Task: estimate the DFT-PBEsol result for TiZr3Hf2N6 (space group No. 156) (-1.2% isotropic strain within the (0001) plane).
Answer: lattice constant a 3.131 Å, lattice constant c 15.69 Å, density 9.508 g/cm³, mean distance to the nearest neighbour 2.213 Å, shortest distance from Hf to its first shell of neighbours 2.210 Å and longest distance from Hf to its first shell of neighbours 2.215 Å

Task: estimate the PET-OMAD-S (machine-learned potential) result for Ta2VN3 (space group P-6).
Answer: volume 10.5 Å³/atom

Q: What does B3LYP give for chalcopyrite CdSiAs2 (+3% isotropic strain within the (001) plane)?
A: The theoretical smallest direct gap is 1.136 eV.
As measured, CdSiAs2 (chalcopyrite, I-42d) has a band gap of 1.52 eV (300 K, direct, undoped).

Q: What does DFT-PBEsol give for cubic TaBiBa2O6 (+1% isotropic strain within the (110) plane)?
A: The density is 7.891 g/cm³, the mean distance to the nearest neighbour is 2.226 Å, the shortest distance from Bi to its first shell of neighbours is 2.310 Å, the longest distance from Bi to its first shell of neighbours is 2.338 Å and the strain normal to the (110) plane is -0.949 %.

Task: estimate the DFT (r2SCAN) result for CuMgO2 (space group No. 11).
Answer: shortest distance from Cu to another atom 1.954 Å

Task: estimate the HSE06+D3(BJ) result for ordered CsCl0.5Br0.5 (space group No. 123).
Answer: theoretical band gap 5.62 eV

Task: estimate the DFT-PBE result for ordered Sc0.25Ga0.25Al0.5N (space group No. 6).
Answer: mean electron effective mass 0.31 m_e

Task: estimate the PET-OMat-S (machine-learned potential) result for hexagonal antiperovskite Ba3NaN ((10-10) plane strained biaxially by -3%, remaining dimensions unchanged).
Answer: energy relative to the unstrained cell 8.534 meV/atom and mean in-plane stress, positive in tension -1.080 GPa

Task: estimate the HSE06@PBE result for WHfLi2O6 (space group No. 5).
Answer: theoretical smallest direct gap 5.318 eV

Task: estimate the PBE0@PBE result for ordered WS1.5Se0.5 (space group No. 187) (P-6m2-ordered, unlike-pair fraction 15%).
Answer: theoretical band gap 1.98 eV

Task: estimate the DFT-PBEsol result for CdHgSSe (space group R3m) (-1% biaxial strain in the (0001) plane) (remark: without LO-TO splitting).
Answer: highest zone-center phonon frequency 261 cm-1

Q: What does revTPSS give for RuB4 (space group No. 58)?
A: The density of states within about 0.2 eV of the Fermi level is 0.238 states/eV per atom.

Task: estimate the HSE06@PBE result for an atomically thin sheet of SnW2S5Se (remark: doubtful).
Answer: electron affinity 5.02 eV

Q: What does DFT-PBE give for NiO (space group No. 131) (ε_[100] = -2%, uniaxial)?
A: The volume is 9.9 Å³/atom.
In experiments on unstrained NiO (Fm-3m), the volume is 9.08 Å³/atom (diffraction).

Task: estimate the DFT-PBE result for WMo (space group Cmme).
Answer: density of states within about 0.2 eV of the Fermi level 0.552 states/eV per atom and mean Fermi velocity 7.215 10⁵ m/s

Q: What does revTPSS give for Te (space group No. 221)?
A: The volume is 31.9 Å³/atom.
In experiments on Te (P3121), the volume is 33.99 Å³/atom (diffraction).

Task: estimate the PET-OMat-S (machine-learned potential) result for Nb2Ti5N7 (space group No. 12) (+2.25% isotropic strain within the (010) plane).
Answer: energy relative to the unstrained cell 15.22 meV/atom and mean in-plane stress, positive in tension 10.41 GPa

Q: What does DFT (r2SCAN) give for InGaSe3 (space group P63/mmc)?
A: The volume is 24.9 Å³/atom.

Task: estimate the DFT-PBE result for ordered Zr0.5Hf0.5Si (space group No. 6) (remark: doubtful: it includes the strain energy of another functional's geometry).
Answer: formation energy -0.90 eV/atom

Q: What does MACE-MPA-0+D3(BJ) (machine-learned potential) give for Ti2PbBaO6 (space group No. 38)?
A: The volume is 12.9 Å³/atom.

Task: estimate the DFT-PBEsol result for CrMo5Zr2N8 (space group No. 10) (+2.4% isotropic strain within the (001) plane).
Answer: density of states within about 0.4 eV of the Fermi level 0.471 states/eV per atom, spin polarisation near the Fermi level 1.51 % and mean in-plane stress, positive in tension 12.15 GPa

Task: estimate the PET-MAD-S 1.6 (machine-learned potential) result for GaAu (space group No. 62).
Answer: volume 17.8 Å³/atom
In the lab, it shows a volume of 17.14 Å³/atom (diffraction).

Q: What does HSEsol give for SiSe2 (space group No. 205) (constrained to the SiS2 lattice)?
A: The theoretical band gap is 0.00 eV.
Experiment gives unstrained SiSe2 (phase not stated) a band gap of 2.4 eV.

Task: estimate the DFT-PBEsol result for Cr4InAgSe8 (space group No. 216).
Answer: density of states within about 0.4 eV of the Fermi level 0.121 states/eV per atom, spin polarisation near the Fermi level 52.14 % and largest spin moment on one atom 2.768 μB